Computed values

r²SCAN predicts that α-quartz SiO2 (P3221) has an atomic volume of 13 Å3/atom. As measured, it has a volume of 12.56 Å³/atom (298 K, diffraction).
GGA-PBE predicts that B2CuMnO8 (#5) has an atomic volume of 17 Å3/atom.
r²SCAN+rVV10 gives GaKRaTe5 (#140) an atomic volume of 35 Å3/atom.
HSEsol predicts that rock-salt BaO (#225) has an atomic volume of 21 Å3/atom.